Computed values

| compound | space group | system | method | remark | result | measured |
|---|---|---|---|---|---|---|
| Sr$_{3}$Fe$_{2}$O$_{5}$ | #71 | - | DFT (PBEsol) | - | density of states within about 0.2 eV of the Fermi level 0.493 states/eV per atom; spin polarisation near the Fermi level -69.66 %; largest spin moment on one atom 2.124 μB | ordered moment = 2.76 μB (for Fe, at 1.4 K, by neutron diffraction, on a powder) |
| tetragonal lead monoxide | - | (001) in-plane biaxial strain of +2.25% | rev-vdW-DF2 | doubtful | hole mass (harmonic mean over directions) 2.671 m_e | - |
| CaMg$_{2}$Sb$_{2}$ | #164 | ε = +2.4% along [1-100], all other strain components zero | MACE-MPA-0+D3(BJ) (machine-learned potential) | - | energy relative to the unstrained cell 3.868 meV/atom; uniaxial stress, positive in tension 1.824 GPa | - |
| orthorhombic tridymite (SiO2) | C2221 | -2.4% uniaxial strain along [100] | DFT (PBE) | - | static dielectric constant 4.0 | unstrained SiO2 (amorphous, vitreous silica): static permittivity = 4 |
| GaAlSb$_{2}$ | #115 | (001) in-plane biaxial strain of -1% | RPBE | - | volume 30.9 Å³/atom | - |
| SrTi$_{2}$HfO$_{6}$ | #123 | - | DFT (r2SCAN) | - | density of states within about 0.2 eV of the Fermi level 0.453 states/eV per atom | - |
| CaCdPF | #129 | - | PET-MAD-S 1.6 (machine-learned potential) | - | elastic constant C44 16.21 GPa; Poisson's ratio (Hill average) 0.339; longitudinal speed of sound in a polycrystal 4.485 km/s; transverse speed of sound in a polycrystal 2.212 km/s; elastic Debye temperature 279.4 K | - |
| ReMoO$_{6}$ | #128 | - | MACE-MPA-0 (machine-learned potential) | doubtful: the cells may differ in a second way, such as a distortion that only some of them made, so their differences needn't come from the stated change | energy relative to the P4212 order -5.657 meV/atom | - |